Computed values

* hcp magnesium metal (space group P6_3/mmc, #194), (11-20) biaxial strain, ε_∥ = -3.6%, ε_⊥ = 0: PBEsol (remark: without LO-TO splitting) highest zone-center phonon 291 cm⁻¹; vs observed: unstrained Mg (hcp, P63/mmc): highest zone-centre phonon 7.23 THz, or 241 cm⁻¹ (290 K, Γ3+ mode, from force-constant fit to measured phonon data)
* BC2N (space group P222_1, #17), biaxial ε_∥ = -2.4%, (010) plane: PBEsol (remark: without LO-TO splitting) highest zone-center phonon 1290 cm⁻¹
* NaBiTi2O6 (space group R3): PBEsol (remark: without LO-TO splitting) highest zone-center phonon 800 cm⁻¹
* Bi4Cl3P3 (space group Cm, #8): MACE-MPA-0 (machine-learned potential) (remark: without LO-TO splitting) highest zone-center phonon 354 cm⁻¹
* KScO2 (space group R-3m), +3% uniaxial strain along [1-100]: PET-MAD-S 1.6 (machine-learned potential) (remark: without LO-TO splitting) highest zone-center phonon 508 cm⁻¹
* Al2As5B3 (space group C2, #5): MACE-MPA-0 (machine-learned potential) (remark: without LO-TO splitting) highest zone-center phonon 404 cm⁻¹
* Cd3Mg5S8 (space group P3m1, #156): PET-MAD-S 1.6 (machine-learned potential) (remark: without LO-TO splitting) highest zone-center phonon 404 cm⁻¹
* GeHfO8PbSi (space group P2, #3): MACE-MPA-0 (machine-learned potential) (remark: without LO-TO splitting) highest zone-center phonon 712 cm⁻¹
* SnGeO4 (space group Cmmm), +1.5% biaxial strain in the (010) plane: CHGNet 0.3.0 (machine-learned potential) (remark: without LO-TO splitting) highest zone-center phonon 699 cm⁻¹
* CdPbTe2 (space group R-3m, #166): PBE (remark: without LO-TO splitting) highest zone-center phonon 106 cm⁻¹
* D022 vanadium trialuminide: LDA (remark: without LO-TO splitting) highest zone-center phonon 396 cm⁻¹
* SiSe2 (space group Ibam), +0.75% biaxial strain in the (100) plane: PBE+D3(BJ) (remark: without LO-TO splitting) highest zone-center phonon 490 cm⁻¹; vs observed: unstrained SiSe2 (bulk chain structure of edge-sharing tetrahedra, Ibam): highest zone-centre phonon 515 cm⁻¹ (Raman)
* Mg3O7Zr2 (space group Cmc2_1, #36): MACE-MPA-0 (machine-learned potential) (remark: without LO-TO splitting) highest zone-center phonon 689 cm⁻¹
* HfPb3Se9Ti2 (space group Cmmm, #65): SevenNet-l3i5 (machine-learned potential) (remark: without LO-TO splitting) highest zone-center phonon 280 cm⁻¹
* Ag4CaSb2 (space group R-3m, #166): MACE-MPA-0 (machine-learned potential) (remark: without LO-TO splitting) highest zone-center phonon 144 cm⁻¹
* LiRbSe2 (space group P6_3/mmc, #194): PET-OMat-S (machine-learned potential) (remark: without LO-TO splitting) highest zone-center phonon 222 cm⁻¹
* carbon, two-dimensional crystal, uniaxial strain of -1% in the sheet plane, transverse to the shortest primitive vector: rSCAN (remark: doubtful: the k-mesh, or the interpolation on it, may be too coarse; without LO-TO splitting) highest zone-center phonon 1656 cm⁻¹
* FeTi (space group Pm-3m, #221): PBE (remark: without LO-TO splitting) highest zone-center phonon 242 cm⁻¹
* zinc-blende CdTe (space group F-43m), +3% biaxial strain in the (111) plane, other dimensions held: PBEsol (remark: without LO-TO splitting) highest zone-center phonon 131 cm⁻¹; vs observed: unstrained CdTe (F-43m): highest zone-centre phonon 141 cm⁻¹ (Raman scattering)
* CdF2H2Zn (space group Cmmm, #65): PET-MAD-S 1.6+D3(BJ) (machine-learned potential) (remark: without LO-TO splitting) highest zone-center phonon 1480 cm⁻¹
* wurtzite indium(III) arsenide (space group P6_3mc, #186), biaxial ε_∥ = -2%, (0001) plane: GFN1-xTB (tight binding) (remark: without LO-TO splitting) highest zone-center phonon 241 cm⁻¹; vs observed: InAs (P63mc): highest zone-centre phonon 217.2 cm⁻¹ (nanostructure, 78 K, Raman scattering)
* gallium(III) phosphide, biaxial ε_∥ = +1.6%, (001) plane: MACE-MPA-0 (machine-learned potential) (remark: without LO-TO splitting) highest zone-center phonon 326 cm⁻¹; vs observed: unstrained GaP (F-43m): highest zone-centre phonon 364.2 cm⁻¹ (far-infrared ellipsometry)
* Ag2Bi2O3S (space group Imm2, #44): PBE+D3(BJ) (remark: without LO-TO splitting) highest zone-center phonon 380 cm⁻¹
* MoSnTe4 (space group P3m1, #156): rev-vdW-DF2 (remark: without LO-TO splitting) highest zone-center phonon 214 cm⁻¹
* ZnCdO2 (space group P4/mmm), +2.4% biaxial strain in the (100) plane: PBEsol (remark: without LO-TO splitting) highest zone-center phonon 422 cm⁻¹
* barium hafnium sulfide (space group Pm-3m, #221): PBEsol (remark: without LO-TO splitting) highest zone-center phonon 347 cm⁻¹
* Ge4S7Se (space group R3m, #160): PET-OMAD-S (machine-learned potential) (remark: without LO-TO splitting) highest zone-center phonon 351 cm⁻¹
* MgSb2Si (space group P3m1, #156): r²SCAN (remark: without LO-TO splitting) highest zone-center phonon 361 cm⁻¹
* Ge3Pt7Si5Ti (space group Pm, #6): PET-OMat-S (machine-learned potential) (remark: without LO-TO splitting) highest zone-center phonon 380 cm⁻¹
* MgO2Zn (space group P3m1, #156), biaxial ε_∥ = -1%, (10-10) plane: PBE (remark: without LO-TO splitting) highest zone-center phonon 522 cm⁻¹
* BaAl2HfO6 (space group I-42m): SevenNet-0 (machine-learned potential) (remark: without LO-TO splitting) highest zone-center phonon 687 cm⁻¹
* tausonite (STO), biaxial ε_∥ = +1.5%, (001) plane: r2SCAN+D3(BJ) (remark: without LO-TO splitting) highest zone-center phonon 542 cm⁻¹; vs observed: unstrained SrTiO3 (cubic perovskite, Pm-3m): highest zone-centre phonon 546.1 cm⁻¹ (single crystal, 300 K, FTIR reflectivity)